At the DFT-PBE level, a 2D form of HfTaS2Te2 shows a vacuum work function of 4.7 eV.
At the Vashishta (force field) level, 27R-SiC (R3m) (-0.5% biaxial strain in the (0001) plane) shows a volume of 10 Å3/atom. In experiments on unstrained SiC (27-layer polytype, R3m), the volume is 10.34 Å³/atom (diffraction).
According to hybrid DFT (HSE06), Pb4S3Se (Cmmm) (-3% biaxial strain in the (001) plane) has a calculated Eg (direct) of 0.723 eV.
According to DFT-PBE, In2AgCu (P-6m2) has a near-Fermi-level density of states (DOS, window half-width ≈ 0.2 eV) of 0.352 states/eV per atom and a Fermi-surface average of vF of 9.957 10⁵ m/s.
According to PET-MAD-S 1.6+D3(BJ) (machine-learned potential), Hf3S4Se2 (P3m1) has an E_f of -1.8 eV per atom.
At the DFT (LDA) level, ordered Hf0.5Zr0.5O2 (P-4m2) shows an E_f of -4.0 eV per atom.
According to PBE+U, SrMnGa4O8 (Imm2) has a highest spin magnetic moment among all atomic sites of 4.660 Bohr magnetons.
According to WC, diamond cubic elemental silicon has a volume of 20 Å3/atom. Experiment gives it a volume of 20.02 Å³/atom (diffraction).